SnTiSe₂Te₂ in No. 12 (with the lattice vectors of HfSnSe₂Te₂) was studied in PET-MAD-S 1.6 (machine-learned potential) (remark: doubtful: it relaxed to a cell whose proportions differ from the given one's by over 8%; without LO-TO splitting), where its maximum zone-center phonon frequency (no LO-TO splitting) equals 242 1/cm.
InZn₂Ca in No. 225 was studied in DFT-PBEsol (remark: without LO-TO splitting), where its maximum zone-center phonon frequency (no LO-TO splitting) equals 209 1/cm.
Within SevenNet-0 (machine-learned potential), Sc₂CS in No. 160 (+2% biaxial (0001) strain at constant perpendicular cell length) (remark: without LO-TO splitting) is found to have a maximum zone-center phonon frequency (no LO-TO splitting) of 481 1/cm.
Within HISS, GePb₃C₃Sn in No. 38 (remark: without LO-TO splitting) is found to have a maximum zone-center phonon frequency (no LO-TO splitting) of 541 1/cm.
3R-WS₂ (-1.2% strain applied along the [1-100] axis) was studied in rev-vdW-DF2 (remark: without LO-TO splitting), where its maximum zone-center phonon frequency (no LO-TO splitting) equals 428 1/cm. Experimentally, WS2 (P63/mmc) has a highest zone-centre phonon of 438 cm⁻¹ (at 300 K, by infrared reflectance, on a pressed pellet).
BaNi2P2 in I4/mmm (+1.2% biaxial strain in the (001) plane) was studied in DFT-HSE06 (remark: without LO-TO splitting), where its maximum zone-center phonon frequency (no LO-TO splitting) equals 333 1/cm.
Within PET-MAD-S 1.6 (machine-learned potential), InAl2P2Sb in P3m1 (remark: without LO-TO splitting) is found to have a maximum zone-center phonon frequency (no LO-TO splitting) of 414 1/cm.
Zr₃TiSSe₇ in No. 156 was studied in r2SCAN+D3(BJ) (remark: without LO-TO splitting), where its maximum zone-center phonon frequency (no LO-TO splitting) equals 325 1/cm.
Within PET-MAD-S 1.6 (machine-learned potential), GaIn₃P₃As in No. 8 (remark: without LO-TO splitting) is found to have a maximum zone-center phonon frequency (no LO-TO splitting) of 346 1/cm.
Within DFT-r2SCAN, CaSiTeO6 in P-6c2 (remark: without LO-TO splitting) is found to have a maximum zone-center phonon frequency (no LO-TO splitting) of 827 1/cm.
Within DFT-HSE06, Ge₅SSeTe₃ in No. 8 (ε_biax = -2% in the (001) plane) (remark: without LO-TO splitting) is found to have a maximum zone-center phonon frequency (no LO-TO splitting) of 248 1/cm.
Zr₅Ta₂ in No. 139 was studied in DFT-PBEsol (remark: without LO-TO splitting), where its maximum zone-center phonon frequency (no LO-TO splitting) equals 183 1/cm.